Computed values

As measured, Cl4Hf (P2/c) has a volume of 27.35 Å³/atom (diffraction). Calculations on Cl₄Hf in #13 with PBE+D3(BJ) yield a mean atomic volume of 27.3 A^3/atom. Calculations on AsGaInSb in #160 (at 2 GPa) with PBE yield a mean atomic volume of 28.7 A^3/atom. As measured, HfO2 (P21/c) has a volume of 11.53 Å³/atom (diffraction). Calculations on t-HfO₂ with vdW-DF-cx yield a mean atomic volume of 11.0 A^3/atom. Experiment gives Br3CsPb (Pm-3m) a volume of 40.45 Å³/atom (diffraction). With PBE, we obtain for cubic Br₃CsPb in #221 a mean atomic volume of 43.1 A^3/atom. Calculations on HfZr2TaN4 in P3m1 with PET-OMAD-S (machine-learned potential) yield a mean atomic volume of 11.3 A^3/atom. In the lab, Te2V (C2/m) shows a volume of 24.47 Å³/atom (diffraction). Calculations on CdI2-type Te₂V with r2SCAN (remark: doubtful) yield a mean atomic volume of 27.7 A^3/atom. Calculations on Al₂LaO₆Y in #164 with LDA yield a mean atomic volume of 12.2 A^3/atom. Calculations on AsGa₄PSb₂ in #6 (+2.4% uniaxial strain along [100]) with r2SCAN yield a mean atomic volume of 25.2 A^3/atom. In experiments on unstrained MgO (Fm-3m), the volume is 9.34 Å³/atom (diffraction). With PET-OMat-S (machine-learned potential), we obtain for MgO in #225 (-2.4% uniaxial strain along [111]) a mean atomic volume of 9.5 A^3/atom. Measurements on AuCd (Pm-3m) find a volume of 18.30 Å³/atom (diffraction). Calculations on AuCd in #187 with PET-MAD-S 1.6 (machine-learned potential) (remark: doubtful: it relaxed to a cell whose proportions differ from the given one's by over 8%) yield a mean atomic volume of 19.3 A^3/atom. With MACE-MPA-0 (machine-learned potential), we obtain for Ge₂PbSi in #156 a mean atomic volume of 26.6 A^3/atom. With rev-vdW-DF2, we obtain for SeTe₃VW in #156 (+2.4% biaxial strain in the (0001) plane) a mean atomic volume of 24.8 A^3/atom. Experiment gives GaMn3N (Pm-3m) a volume of 11.85 Å³/atom (diffraction). Calculations on GaMn₃N in #221 (no spin) with PBEsol yield a mean atomic volume of 10.2 A^3/atom. With PBEsol, we obtain for MgO₂Zn in #156 (P3m1 order with 17% unlike pairs) a mean atomic volume of 11.9 A^3/atom. With PBEsol, we obtain for HfO₆Sr₂Ti in #123 (+1.5% uniaxial strain along [100]) a mean atomic volume of 12.9 A^3/atom. In experiments on NiO3Ti (R-3), the volume is 10.08 Å³/atom (diffraction). Calculations on LiNbO3-type NiO₃Ti with SevenNet-l3i5 (machine-learned potential) yield a mean atomic volume of 10.4 A^3/atom. With PBE, we obtain for Mn₂PdZn in #123 (+2.4% biaxial strain in the (001) plane) (remark: not the ground state) a mean atomic volume of 14.9 A^3/atom. Calculations on HgMgPb₃Te₅ in #160 (+1.6% uniaxial strain along [0001]) with PBE yield a mean atomic volume of 32.6 A^3/atom. Experiment gives CuZr2 (I4/mmm) a volume of 19.33 Å³/atom (diffraction). With LDA, we obtain for CuZr₂ in #139 a mean atomic volume of 18.1 A^3/atom. With MACE-MPA-0+D3(BJ) (machine-learned potential), we obtain for Mo₂Se₃Te in #25 (-1.5% biaxial strain in the (010) plane) a mean atomic volume of 21.0 A^3/atom. With rev-vdW-DF2, we obtain for WTiSe2Te2 in P3m1 a mean atomic volume of 23.6 A^3/atom. As measured, Ru (P63/mmc) at ambient pressure has a volume of 13.55 Å³/atom (diffraction). Calculations on hexagonal close-packed Ru (at 4 GPa) with WC yield a mean atomic volume of 13.3 A^3/atom. With PBE+D3(BJ), we obtain for S₂Te₂WZr in #6 (+2.4% uniaxial strain along [010]) a mean atomic volume of 23.7 A^3/atom. Calculations on Cd₂HgTe₃ in #119 with PBE yield a mean atomic volume of 35.9 A^3/atom.